Simulation summary

Q: What does DFT (PBEsol) give for Ge1 Pt1 Zr1 [F-43m] (-3% uniaxial strain parallel to [110]) (remark: without LO-TO splitting)?
A: The highest zone-center phonon is 221 cm-1.

Q: What does PET-OMAD-S (machine-learned potential) give for Mo1 Ti1 [Pm-3m] (remark: without LO-TO splitting)?
A: The highest zone-center phonon is 273 cm-1.

Q: What does DFT (PBEsol) give for Al1 Cu1 Rh1 Ti1 [P4mm] (remark: without LO-TO splitting)?
A: The highest zone-center phonon is 327 cm-1.

As measured, SiSe2 (bulk chain structure of edge-sharing tetrahedra, Ibam) has a highest zone-centre phonon of 515 cm⁻¹ (Raman).
Q: What does PET-OMAD-S (machine-learned potential) give for SiSe2 (silicon diselenide) [P4_12_12] (remark: without LO-TO splitting)?
A: The highest zone-center phonon is 462 cm-1.